DFT results

- SbCl₃, 2D form: LDA valence band maximum below the vacuum level 7.30 eV
- MnP-type IrSi [Pnma], pressure: 2.5 GPa: r2SCAN cell volume per atom 14.0 A^3/atom; vs experimental value: IrSi (Pnma) at ambient pressure: volume = 13.99 Å³/atom (diffraction)
- ScBa₂NbO₆ [P4/mmm], (001)-plane biaxial strain: +1.5%: PBE (remark: doubtful) CBM effective mass 0.47 m_e
- ZnSiN₂ [P3m1]: PBEsol (remark: doubtful) formation energy -0.56 eV atom⁻¹
- ordered ReS₁.₅Se₀.₅, 2D form: WC density of states within about 0.2 eV of the Fermi energy 0.251 states/eV per atom
- 1T-CrSe₂, uniaxial strain ∥ [112̄0]: +3%, transverse dimensions constant: rVV10 magnetization M 0.75 Bohr magnetons per atom
- Ruddlesden-Popper Sr2TiO4 [I4/mmm], at 4 GPa: PBEsol (remark: doubtful) CBM effective mass 0.57 m_e
- Al₂InN₃ [Cmc2₁], (001)-plane biaxial strain: +3%: HSE06@PBE theoretical minimum direct band gap 2.884 eV
- Nb₂CSn MAX phase [P6₃/mmc]: PBE density of states within about 0.2 eV of the Fermi energy 0.437 states/eV per atom
- ordered Al₀.₅In₁.₅O₃ [R3]: PBEsol formation energy -1.99 eV atom⁻¹
- ordered Ba₀.₅Ca₀.₅CrO₃ [P4/mmm], (001)-plane biaxial strain: -1%: PBE (remark: not the ground state) density of states within about 0.2 eV of the Fermi energy 0.693 states/eV per atom, spin polarization near the Fermi level 96.45 %
- CdIn₂SiO₆ [P6̄m2]: RPBE (remark: doubtful: it includes the strain energy of another functional's geometry) formation energy -1.32 eV atom⁻¹
- WGeSi₂O₈ [Pm]: r2SCAN (remark: doubtful: it includes the strain energy of another functional's geometry) formation energy -2.36 eV atom⁻¹
- Sr₂ZrMnO₆ [P4/mmm]: PBEsol maximum spin magnetic moment on a single atom 2.686 μ_B
- SnSbBr [P3m1], on the lattice of SnAsBr: r²SCAN+D3(BJ) density of states within about 0.2 eV of the Fermi energy 0.434 states/eV per atom, mean carrier speed at the Fermi energy 6.098 10⁵ m/s
- NiSi2 [Fm-3m], at 3 GPa: PBE lowest q = 0 optical phonon frequency ν_opt (minus sign if imaginary) 308.8 cm⁻¹
- ordered Sc₀.₅Ga₀.₅N [P3m1]: PBEsol+SOC harmonic average of the effective mass of holes over crystal directions 2.646 m_e
- Na4CuO3 [Cc]: MACE-MPA-0 (machine-learned potential) cell volume per atom 14.9 A^3/atom
- Al [Fm3̄m]: PBEsol cell volume per atom 16.2 A^3/atom; vs experimental value: volume = 16.60 Å³/atom (diffraction)
- alpha-GeSe [Pnma], uniaxial [001] strain of -1.5%: PBE0@PBE theoretical minimum direct band gap 1.927 eV; vs experimental value: unstrained GeSe (Pnma): smallest direct gap = 1.15 eV (single crystal, room-temperature absorption)
- MgCdZn2O4 [P3m1], P3m1 order with 40% unlike pairs: LDA cell volume per atom 12.6 A^3/atom
- CuSe₃ [P4/mmm]: PBEsol theoretical VBM–CBM gap 0.00 eV
- GaAlPAs [R3m]: PBEsol (remark: doubtful) one-third of the trace of the high-frequency dielectric tensor 10.50, n∞ (orientational average) 3.241
- LaYAl2O6 [I-42m], -1.5% uniaxial strain along [001]: r2SCAN cell volume per atom 10.5 A^3/atom